Computed values

Within MS2, AlB2N2P (P3m1) is found to have a calculated band gap of 1.24 eV. Sr3ZrMoO7 (I4mm) was studied in WC, where its net moment equals 0.07 μB/atom. Within PBE0, HfZr2TiO8 (P2) (P2 order with 25% unlike pairs) (remark: doubtful: it includes the strain energy of another functional's geometry) is found to have an energy relative to the C222 order with 100% unlike pairs of 0.310 meV/atom. Within rev-vdW-DF2, SnGeTe4 (Cmc2_1) is found to have a density of states within about 0.4 eV of the Fermi level of 0.448 states/eV per atom. In the lab, MgTe (P63mc) shows a volume of 32.42 Å³/atom (diffraction). Within PET-OMat-S (machine-learned potential), wurtzite MgTe (P63mc) (started as wurtzite) is found to have a volume of 34.5 Å³/atom. ScInN2 (R-3m) was studied in SevenNet-0 (machine-learned potential), where its volume equals 12.2 Å³/atom. Experimentally, Zn (P63/mmc) has a volume of 15.21 Å³/atom (diffraction). Within PBEsol, hcp Zn (P6_3/mmc) is found to have a volume of 14.3 Å³/atom. A sheet of WMoS4 was studied in LDA, where its electron affinity equals 4.21 eV. Ga2AlN3 (C2/m) was studied in r²SCAN, where its mean electron mass equals 0.25 m_e. Within PET-MAD-S 1.6+D3(BJ) (machine-learned potential), Mo4S5Te3 (Pm) (+1% uniaxial strain along [010]) is found to have an energy relative to the unstrained cell of 1.042 meV/atom and a uniaxial stress, positive in tension of 1.577 GPa. Mo2RuCo (P3m1) was studied in MACE-MPA-0 (machine-learned potential), where its lowest optical phonon at the zone centre (negative if imaginary) equals 46.95 cm⁻¹. Experiment gives GeO2 (P42/mnm) a volume of 9.26 Å³/atom (diffraction). Within CHGNet 0.3.0+D3(BJ) (machine-learned potential), pyrite-type GeO2 is found to have a volume of 8.9 Å³/atom. Within LDA, MoSnS4 (P-6m2) (remark: doubtful: the cell is unstable against strain in DFT) is found to have a bulk modulus of 60 GPa. BeZn3S4 (P3m1) (-2% biaxial strain in the (11-20) plane) was studied in PBEsol, where its volume equals 17.6 Å³/atom. Within PBE, CdZn3S4 (P3m1) (+1.5% biaxial strain in the (10-10) plane) is found to have a volume of 21.9 Å³/atom. V2W3N5 (P-6m2) was studied in PET-MAD-S 1.6 (machine-learned potential) (remark: without LO-TO splitting), where its top optical phonon equals 610 cm-1. Ge3Si (Cm) (-1.5% biaxial strain parallel to (001)) was studied in GFN1-xTB (tight binding) (remark: doubtful: the gap is so narrow that the bands may be crossed or inverted), where its calculated band gap equals 0.09 eV. TiTa3Mo4 (Cmm2) (+0.5% biaxial strain in the (010) plane) was studied in r²SCAN, where its lattice constant a equals 3.223 Å, its lattice constant b equals 4.611 Å, its lattice constant c equals 17.96 Å, its density equals 12.13 g/cm³, its mean distance to the nearest neighbour equals 2.724 Å and its shortest distance from Mo to its first shell of neighbours equals 2.686 Å. Within PBE+rVV10L, SnSrNb2O6 (P4/mmm) (remark: doubtful: it includes the strain energy of another functional's geometry) is found to have an energy of formation of -2.47 eV/atom. As measured, unstrained Si3N4 (amorphous) has a band gap of 5.0 eV (approximate value). Si3N4 (I-43d) (on the lattice of Ge3N4) was studied in PBE, where its calculated band gap equals 2.51 eV. VMoO5 (I4mm) (keeping the HfMoO5 lattice) was studied in WC, where its density of states within about 0.2 eV of the Fermi level equals 0.377 states/eV per atom. Within PBEsol+D3, Mg5ZnS6 (Cmmm) is found to have a volume of 17.1 Å³/atom. IrPtNi2Si4 (Pm) (uniaxial strain ε = -0.5% along [001]) was studied in MACE-MPA-0 (machine-learned potential), where its energy relative to the unstrained cell equals 0.146 meV/atom and its uniaxial stress, positive in tension equals -0.673 GPa. Within PBEsol, NaAgZnO2 (I4mm) (pressurized to 7.5 GPa) is found to have a calculated band gap of 0.00 eV.